| Formula | Space group | System | Theory | Remark | Result | expt. |
|---|---|---|---|---|---|---|
| Sc2GeC | P63/mmc | - | PBEsol | - | cell volume per atom 16.2 Å^3/atom | - |
| Na3InI3Cl3 | P1 | - | PBEsol | - | one-third of the trace of the high-frequency dielectric tensor 3.686; long-wavelength refractive index n∞ averaged over polarisation directions 1.920 | - |
| Mg4IrPtSi2 | P-6m2 | on the lattice of Mg4IrPtAl2 | PBEsol | - | electronic DOS in a window of about ±0.2 eV centered on the Fermi energy 0.164 states/eV per atom | - |
| Y2Ag4GaSi3 (yttrium silver gallium silicide) | Amm2 | - | r2SCAN | - | electronic DOS in a window of about ±0.4 eV centered on the Fermi energy 0.253 states/eV per atom; ω_max(Γ) of the simulation cell 468.4 cm-1; excess enthalpy over a mechanical mixture of I4/mmm YAg2Si2 and I4/mmm YAg2Ga2 -9.103 meV atom⁻¹ | - |
| CaTi2O4 (calcium titanium oxide) | Cmcm | - | TPSS | doubtful: it includes the strain energy of another functional's geometry | enthalpy of formation -3.04 eV atom⁻¹ | - |
| CaCO3 | C2/m | - | HSE06 | - | cell volume per atom 12.0 Å^3/atom | CaCO3 (R-3c): volume 12.29 Å³/atom (298 K, diffraction) |
| Ag2GaBSSe3 | P1 | +2% biaxial strain in the (001) plane, other dimensions held | r2SCAN | - | mean nearest-neighbour distance 2.214 Å; shortest Ag nearest-neighbour distance 2.533 Å; distance from Ag to its farthest first-shell neighbor 2.802 Å | - |
| Ge7Si | P-43m | - | HSE06 | - | calculated bandgap energy 0.88 eV | - |
| V4InGaC2 | P-6m2 | - | MACE-MPA-0 (machine-learned potential) | - | cell volume per atom 12.7 Å^3/atom | - |
| NbGe2 | I4/mmm | on the lattice of WGe2 | rSCAN | - | electronic DOS in a window of about ±0.2 eV centered on the Fermi energy 0.281 states/eV per atom; mean Fermi speed 7.553 10⁵ m/s | - |
| Ti2HgI2Br2 | C2/m | - | BEEF-vdW | doubtful: it relaxed to a cell whose proportions differ from the given one's by over 8% | calculated bandgap energy 0.22 eV | - |
| HfZr2PtS8 (hafnium zirconium platinum sulfide) | C2/m | - | HSE06 | - | cell volume per atom 22.4 Å^3/atom | - |
| Sc3PS2 | Immm | - | r2SCAN | - | Debye temperature (elastic) 548.0 K | - |
| Zn2AgInTe4 (zinc silver indium telluride) | I-42m | - | r2SCAN | - | lowest zone-centre optic mode frequency (negative when imaginary) 42.47 cm-1; average lattice thermal conductivity at 300 K 4.029 W m⁻¹ K⁻¹; lattice thermal conductivity perpendicular to the c axis at 300 K 4.136 W m⁻¹ K⁻¹; lattice contribution to the c-axis thermal conductivity at 300 K 3.814 W m⁻¹ K⁻¹; κl,avg (300 K, no isotope scattering) 4.066 W m⁻¹ K⁻¹ | - |
| Hf-Ti-In compound Hf3Ti2In | Cmmm | - | PBEsol | - | cell volume per atom 19.7 Å^3/atom | - |
| In2AgZn | P4mm | - | PBEsol | - | cell volume per atom 20.2 Å^3/atom | - |
| InB4NAs4 | R3m | - | PET-MAD-S 1.6 (machine-learned potential) | - | enthalpy of formation -0.13 eV atom⁻¹ | - |
| Zn5Se3STe | Cm | - | PBEsol | - | enthalpy of formation -0.63 eV atom⁻¹ | - |
| rock-salt CaO | Fm-3m | +1.6% biaxial strain in the (111) plane | rigid-ion Morse (force field) | - | cell volume per atom 13.8 Å^3/atom | unstrained CaO (Fm-3m): volume 13.92 Å³/atom (298 K, diffraction) |
| Na2Pd3O4 (sodium palladium oxide) | Immm | - | LDA | - | calculated bandgap energy 0.24 eV | - |
| PdF4 (palladium fluoride) | I4_1md | - | PBEsol+DMFT | - | largest local d moment surviving at long times in the paramagnet 0.036 μ_B; largest equal-time local magnetic moment of any d shell 1.038 μ_B | - |
| RhNi3Al4 | Im-3m | - | LDA | - | electronic DOS in a window of about ±0.2 eV centered on the Fermi energy 0.521 states/eV per atom | - |
| MgH2CdO2Cl2 | P3m1 | - | r2SCAN | without LO-TO splitting | top zone-centre optical mode 3741 cm-1 | - |
| YIr3B2 (yttrium iridium boride) | P6/mmm | - | PBEsol | - | enthalpy of formation -0.70 eV atom⁻¹ | - |